Simulation summary

MACE-MPA-0 (machine-learned potential) predicts that RuHfPb2O6 (space group P4mm) (remark: without LO-TO splitting) has an ω$_{max}$(Γ) of 720 cm-1.

MACE-MPA-0+D3(BJ) (machine-learned potential) gives cubic perovskite barium metatitanate (remark: without LO-TO splitting) an ω$_{max}$(Γ) of 454 cm-1. In experiments on BaTiO3 (P4mm), the highest zone-centre phonon is 515 cm⁻¹ (single crystal, Raman).

PET-OMat-S (machine-learned potential) predicts that Hf$_3$Si$_3$N$_8$ (space group R3) (remark: without LO-TO splitting) has an ω$_{max}$(Γ) of 899 cm-1.

PW91 gives Cu3Au-type AuAg$_3$ (remark: without LO-TO splitting) an ω$_{max}$(Γ) of 173 cm-1.